According to AM05, Ba2InO4 [I4/mmm, No. 139] has a density of states within about 0.2 eV of the Fermi energy of 1.381 states/eV per atom.
According to GGA-PBEsol, NaAgFeBr4 [P2/m, No. 10] has a density of states within about 0.4 eV of the Fermi energy of 0.466 states/eV per atom, an electron spin polarization in an energy window around EF of -99.94 %, a VRH shear modulus G of 9.67 GPa, a polycrystalline Young's modulus (Hill) of 25.51 GPa, a highest zone-center phonon frequency of the computed cell of 189.1 cm⁻¹ and a highest spin moment of any atom of 3.504 Bohr magnetons.
At the r²SCAN+D4 level, ordered In0.2Ga0.8P0.2As0.8 [R3m, No. 160] shows a V/N of 23.1 Å³/atom.
According to GGA-PBEsol, CaScCu2Al2 [P-3m1] has a C33 of 95.45 GPa, a C44 of 32.39 GPa, an intraband plasma frequency ωp (isotropic average) of 4.350 eV, a ħω_p,ab of 4.552 eV, an ωp ∥ c of 3.916 eV and a direction-averaged ρλ of 15.02 10⁻¹⁶ Ω m².
At the MN12-SX level, L12 Pd3Ag (-2.25% (001) biaxial strain, out-of-plane dimension fixed) shows a density of states within about 0.2 eV of the Fermi energy of 0.555 states/eV per atom.
At the HSE level, LaRuCoB2 [I-4m2, No. 119] shows a ΔHf of -0.45 eV per atom.
According to BEEF-vdW, In3Sn [Pm-3m] has an average Fermi velocity of 9.971 10⁵ m/s.
According to PET-OMat-S (machine-learned potential), In2GeS [R-3m] (remark: without LO-TO splitting) has a highest Γ-point phonon frequency of 162 cm⁻¹.
According to r²SCAN, ε-Ti2N (uniaxial [110] strain of +0.75%) has an average transverse strain of -0.138 %.
At the r²SCAN level, Lu3Ni2O6 [I4/mmm] (on the lattice of La3Ni2O6) shows a density of states within about 0.4 eV of the Fermi energy of 0.293 states/eV per atom.
At the PET-OMat-S (machine-learned potential) level, Zr2TiNi [P4/mmm, No. 123] shows a VRH shear modulus G of 36.69 GPa, a polycrystalline Young's modulus (Hill) of 99.21 GPa, a C11 of 162.0 GPa, a C12 of 79.90 GPa, a C13 of 98.31 GPa and a C33 of 130.8 GPa.
According to r²SCAN+D3(BJ), InCl3 [R-3, No. 148] (at a pressure of 3 GPa) (remark: without LO-TO splitting) has a highest Γ-point phonon frequency of 307 cm⁻¹.
At the GGA-PBEsol level, Zr2CuPdAl2 [C2/m, No. 12] shows a net spin moment of 0.16 μB per atom.
According to HSE, YNb2B6 [P6/mmm, No. 191] has a density of states within about 0.2 eV of the Fermi energy of 0.204 states/eV per atom.
At the HSE level, ZrSi2 [Cmcm, No. 63] (under biaxial strain of -1% in the (001) plane) shows a V/N of 16.3 Å³/atom. Experimentally, unstrained ZrSi2 (Cmcm) has a volume of 16.79 Å³/atom (diffraction).
At the GGA-PBEsol level, ordered Sc0.5In0.25Al0.25N [R3m, No. 160] (under biaxial strain of +2.25% in the (0001) plane) shows a V/N of 11.2 Å³/atom.